- UGeS (P4/nmm): r2SCAN computed band gap 0.00 eV
- VO(PO4) (C2/m): HSE06 computed band gap 3.35 eV
- YRhTe (F-43m): PBE computed band gap 0.17 eV
- CaBe2O3 (Cmc21): HSE06 computed band gap 6.51 eV
- ordered CsBa0.5Ca0.5Sb (P4/nmm): r²SCAN+rVV10 computed band gap 1.31 eV
- Cs5Co3O8 (I-4): r²SCAN+U computed band gap 1.46 eV
- Na2SnSe3 (P21/c): r²SCAN+rVV10 computed band gap 1.80 eV
- Ni2Fe3F10 (C2/m): r²SCAN+U computed band gap 2.48 eV
- Cs2Zn2(SO4)3 (P1): r2SCAN computed band gap 4.91 eV
- Ag3AsO4 (P-43n): HSE06 computed band gap 1.25 eV [expt.: band gap 1.55 eV (powder, diffuse reflectance)]
- Sr2ZnBi2 (Ibam): PBE computed band gap 0.00 eV
- Cs2SbBr6Cl (Fm-3m): HSEsol computed band gap 1.00 eV
- Ni8Fe3S12 (P-31m): r2SCAN computed band gap 0.00 eV
- CeBi2O4Se (P4/mmm): HSE06 computed band gap 1.07 eV
- Ba3(BO3)2 (R-3c): HSE06 computed band gap 6.03 eV
- K2LiGaF6 (Fm-3m): HSE06 computed band gap 8.88 eV
- YMnPt (Pnma): r2SCAN computed band gap 0.00 eV
- FeTiO3 (Pna21): r²SCAN+U computed band gap 1.72 eV
- InI2Br (P1): HSE06 computed band gap 2.62 eV
- SbSBr (Pnma): HSE06 computed band gap 2.39 eV [expt.: optical gap 2.2 eV (approximate, light absorption)]
- Mn4P2Se (R3m): r²SCAN+rVV10 computed band gap 0.00 eV
- SrSiO2Se (Cm): r²SCAN+rVV10 computed band gap 3.60 eV
- AgInS2 (Pna21): HSE06 computed band gap 1.65 eV [expt.: band gap 2.01 eV (10 K, photoluminescence)]
- RbKSn2 (Cc): HSE06 computed band gap 1.16 eV
- Na2UF6 (C2/m): r²SCAN+U computed band gap 2.28 eV
- BAs (P63mc): HSE06 computed band gap 1.91 eV [expt.: BAs (zincblende, F-43m): band gap 1.83 eV (single crystal, UV-Vis transmission)]
- RbTlO2 (R-3m): DD-r²SCANH with spin-orbit coupling computed band gap 2.77 eV
- Li2SrAs2 (I4/mmm): HSE06 with spin-orbit coupling computed band gap 0.22 eV
- ScMoN3 (Pnma): r2SCAN computed band gap 0.00 eV
- LiIn2SbO6 (Pmn21): r2SCAN computed band gap 2.60 eV
- BaSiN2 (Cmce): HSE06 computed band gap 4.12 eV [expt.: band gap 4.1 eV (powder, diffuse reflectance)]
- CaNiAl2 (Cmcm): r2SCAN computed band gap 0.00 eV